Computed values

With r²SCAN+U+rVV10, we obtain for ScMoO2 (C2/c) a computed direct band gap of 0.54 eV.

With DFT-HSE06, we obtain for LaBi2O4Br (P2_1/c) a computed direct band gap of 3.40 eV and a computed energy gap including spin-orbit interaction of 2.91 eV.

With DFT-HSE06, we obtain for Al5Sb3Te3 (Pmm2) a computed direct band gap of 1.57 eV.

Calculations on orthorhombic lanthanum dititanate (Cmc2_1) with DFT-HSE06 yield a computed direct band gap of 4.62 eV. Experimentally, La2Ti2O7 (P21) has an optical gap of 4.0 eV.

With DFT-HSE06, we obtain for CuZn2AlTe4 (I-42m) a computed direct band gap of 2.26 eV.

With HSEsol, we obtain for hawleyite (cadmium sulphide) a computed direct band gap of 2.03 eV, a calculated density of 4.87 g cm⁻³ and an E_compound − E_competing phases of -411 meV atom⁻¹. Measurements on it find a band gap of 2.5 eV (cubic, direct) and a density of 4.82 g/cm³ (cubic).

With DFT-HSE06, we obtain for ordered AgGaSe0.5S1.5 (C2) a computed direct band gap of 2.01 eV, a calculated density of 4.88 g cm⁻³ and an E_compound − E_competing phases of 4 meV atom⁻¹.

Calculations on NaGeSbO5 (C2/c) with DFT-HSE06 yield a computed direct band gap of 4.23 eV.

Calculations on Ba2VO4 (P2_1/c) with r²SCANh yield a computed direct band gap of 1.84 eV, a calculated density of 5.37 g cm⁻³ and an E_compound − E_competing phases of -15 meV atom⁻¹.

With DFT-HSE06, we obtain for Sr3Si2As4 (C2/c) a computed direct band gap of 1.49 eV.

With DFT-HSE06, we obtain for calcium nitride (Ca3N2) (P-3m1) a computed direct band gap of 2.95 eV. When Ca3N2 (α, anti-bixbyite, Ia-3) is measured, the band gap is 1.55 eV.

With DFT-r2SCAN, we obtain for ScGaO3 (P6_3cm) a computed direct band gap of 4.00 eV.

Calculations on CuSbSe (Pnma) with DFT-HSE06 yield a computed direct band gap of 0.49 eV and a computed energy gap including spin-orbit interaction of 0.23 eV.

With DFT-HSE06, we obtain for Ca2SiS4 (Pnma) a computed direct band gap of 4.25 eV.

Calculations on BaCd2Cl6 (P-31m) with DFT-HSE06 yield a computed direct band gap of 5.51 eV and a computed energy gap including spin-orbit interaction of 5.34 eV.

With DFT-HSE06, we obtain for thortveitite-type scandium pyrogermanate (C2/m) a computed direct band gap of 6.37 eV and a computed energy gap including spin-orbit interaction of 6.34 eV.

Calculations on Mg2ZnN2 (I4/mmm) with DFT-HSE06 yield a computed direct band gap of 1.43 eV.

Calculations on (CH7N4)(N2SO2F5) (P-1) with DFT-HSE06 yield a computed direct band gap of 5.12 eV.

Calculations on AgCuHgSnS4 (I-4) with DFT-HSE06 yield a computed direct band gap of 0.75 eV and a computed energy gap including spin-orbit interaction of 0.73 eV.

Calculations on GeV4Se4S4 (F-43m) with DFT-HSE06 yield a computed direct band gap of 0.74 eV.

Calculations on K2Ga2Sb2O7 (P-3m1) with DFT-HSE06 yield a computed direct band gap of 4.69 eV.

With r²SCAN+U, we obtain for Mg3NiO4 (Pm-3m) a computed direct band gap of 4.30 eV.

With DFT-HSE06, we obtain for olivine-type cadmium orthogermanate a computed direct band gap of 2.84 eV and a computed energy gap including spin-orbit interaction of 2.83 eV. Experiment gives Cd2GeO4 (Pnma) a band gap of 3.15 eV (indirect).

With DFT-HSE06, we obtain for AgZn2InTe4 (I-4) a computed direct band gap of 1.34 eV.

Calculations on tetrafluorosilane (SiF4) (I-43m) with DFT-HSE06 yield a computed direct band gap of 11.13 eV.

With DFT-HSE06, we obtain for RbTbO2 (R-3m) (remark: 4f levels left out) a computed direct band gap of 5.21 eV and a computed energy gap including spin-orbit interaction of 5.00 eV.

Calculations on chalcopyrite silver gallium telluride with r²SCAN0 yield a computed direct band gap of 2.14 eV, a calculated density of 5.91 g cm⁻³ and an E_compound − E_competing phases of -59 meV atom⁻¹. In experiments on it, the band gap is 1.32 eV and the density is 5.96 g/cm³ (chalcopyrite).

Calculations on Cu3Co3Te2O12 (I2_13) with r²SCAN+U yield a computed direct band gap of 1.68 eV.

Calculations on HfV3O9 (Cc) with DFT-HSE06 yield a computed direct band gap of 2.24 eV, a calculated density of 3.56 g cm⁻³ and an E_compound − E_competing phases of 41 meV atom⁻¹.

Calculations on CaBeAsF (P4/nmm) with DFT-HSE06 yield a computed direct band gap of 1.82 eV.

Calculations on gamma-Ba4Ta2O9 (P6_3/m) with DFT-HSE06 yield a computed direct band gap of 5.62 eV.

Calculations on Cu2MgSiSeS3 (Pmn2_1) with DFT-HSE06 yield a computed direct band gap of 2.75 eV and a computed energy gap including spin-orbit interaction of 2.74 eV.